* CdCu2S2Se2Si [Fmm2]: DFT (PBEsol) enthalpy of formation -0.4 eV atom⁻¹
* BeTe [F-43m], -1.2% uniaxial strain along [110]: GFN1-xTB (tight binding) volume per atom 21 Å^3/atom
* GeO6PbSe [P312], +0.75% uniaxial strain along [0001]: HSE06 hybrid DFT theoretical Eg^dir 3.834 eV, energy relative to the unstrained structure 0.210 meV atom⁻¹, σ (uniaxial, tension positive) 1.007 GPa
* tetragonal InTe, -1.6% biaxial strain in the (100) plane: PET-OMat-S (machine-learned potential) volume per atom 33 Å^3/atom [lab value: unstrained InTe (Fm-3m): volume 29.22 Å³/atom (diffraction)]
* AgInSe2 [P42/m]: AM05 volume per atom 35 Å^3/atom [lab value: AgInSe2 (I-42d): volume 27.27 Å³/atom (diffraction)]
* HfNbSi2TaW [Ama2]: PET-MAD-S 1.6 (machine-learned potential) compression modulus 180 GPa
* AsU [P63/mmc], started as NiAs type: r2SCAN meta-GGA (remark: doubtful: the cell isn't fully relaxed) average DOS within approximately ±0.2 eV of the Fermi level 1.321 states/eV per atom, mean Fermi speed 1.431 10⁵ m/s, spin polarization ratio near the Fermi energy 83.16 %, G_Hill 24.59 GPa, Hill-averaged Young's modulus 64.17 GPa, highest spin moment of any atom 2.681 μ_B [lab value: AsU (Fm-3m): ordered moment 2.2 μB (for U)]
* InLuO3 [R3c]: DFT (PBEsol) enthalpy of formation -2.6 eV atom⁻¹